DFT results

Formula  Space group  Method  Mean atomic volume [Å^3/atom]  experiment
RbBa4Sb3O  I4/mcm  r2SCAN  37.6  -
monoclinic SiTeS  P21/c, #14  r2SCAN  31.3  -
CdAlAsS  R3m  r2SCAN+rVV10  23.6  -
orthorhombic CdZnMnTe3  Imm2, #44  r2SCAN+rVV10  31.1  -
tetragonal Hf2ZrN4  I-42d, #122  r2SCAN  10.9  -
orthorhombic Zn3MoN4  Pmn21, #31  r2SCANh  12.1  volume 12.33 Å³/atom (295 K, diffraction)
monoclinic InTeSe  P21/c, #14  r2SCAN+rVV10  30.7  -
MgZnFe4O8  R3m  r2SCAN+U  10.6  -
Ba2VO4  P21/c  r2SCAN  17.3  -
tetragonal Ti2NbSi  P42/n, #86  PBEsol  16.1  -
rhombohedral Sc3AlO6  R-3, #148  r2SCAN  11.0  -
monoclinic iron(II) titanate  Cc, #9  r2SCAN+U  10.5  FeTiO3 (R-3): volume 10.53 Å³/atom (diffraction)